DFT results

1. γ-CuI: mBJ theoretical band gap 2.34 eV [measured: band gap = 3.1 eV (approximate value)]
2. Cs2CuInI6 (Fm-3m), at 4 GPa: PBE+D3 theoretical band gap 0.00 eV
3. TaMoNi6 (P-6m2), at 2.5 GPa: LAK theoretical band gap 0.00 eV
4. HfSnO4 (Cmmm), +1.6% biaxial strain in the (010) plane: DFT-PBE theoretical band gap 2.11 eV
5. AsBi3Nb2Ta2 (C2), +2% (001) biaxial strain: DFT-PBE theoretical band gap 0.00 eV
6. Au2BrCl (P3m1): DFT-HSE06 theoretical band gap 1.11 eV
7. cubic LaO3Sc, fixed LaTiO3 cell: DFT (LDA) theoretical band gap 2.76 eV [measured: unstrained LaO3Sc (Pnma): band gap = 6.0 eV (onset of optical conductivity)]
8. S3SeW2 (P3m1): PBE+D3(BJ) theoretical band gap 0.83 eV
9. SSe3TaW (P3m1), uniaxial [11-20] strain of -3%, laterally clamped: vdW-DF-cx theoretical band gap 0.00 eV
10. GaAl3As3Sb (R3m): GW (G₀W₀@PBEsol) theoretical band gap 1.14 eV
11. Cd4S3Te (P-43m), uniaxially strained by +2.4% along [111]: DFT-r2SCAN theoretical band gap 1.05 eV
12. LiScS2 (P3m1), +1.5% biaxial strain in the (0001) plane: PBE+D3(BJ) theoretical band gap 0.95 eV
13. O4SiSn (Cmmm), under an applied pressure of 2 GPa: GW (G₀W₀@PBE) theoretical band gap 3.87 eV
14. Fe9Ga2Si (I4/mmm): DFT-PBE theoretical band gap 0.00 eV
15. Ga2SSe (P63mc): PBE+D3(BJ) theoretical band gap 1.20 eV
16. NbRu4MoC6 (P-6m2): revTPSS theoretical band gap 0.00 eV